We ran MS2 on tetragonal Cs2Hg6S7 (P42nm, tetragonal) and found that its cell parameter a is 14.103 Å and its unit-cell parameter c is 4.211 Å. In the lab, Cs2Hg6S7 (P42nm) shows a = 13.958, c = 4.159 Å (tetragonal). We ran r²SCANh on monoclinic B3Ca4LaO10 (Cm, monoclinic) and found that its cell parameter a is 8.138 Å, its unit-cell parameter b is 16.023 Å, its unit-cell parameter c is 3.624 Å and its angle between the a and c axes is 101.41 degrees. Experimentally, it has a = 8.166, b = 16.076, c = 3.631 Å (295 K, powder XRD, on the paper's own axes). When beta-BH4Na (P42/nmc, tetragonal) is calculated with r2SCAN, the cell parameter a is 4.294 Å and the unit-cell parameter c is 5.802 Å. Measurements on it find a = 4.332, c = 5.869 Å (10 K, neutron powder diffraction). When ureyite (CrNaO6Si2) is calculated with RPBE, the cell parameter a is 9.820 Å, the unit-cell parameter b is 8.898 Å, the unit-cell parameter c is 5.387 Å and the angle between the a and c axes is 107.79 degrees. As measured, it has a = 9.572, b = 8.709, c = 5.268 Å (single crystal, single-crystal X-ray diffraction, on the paper's own axes).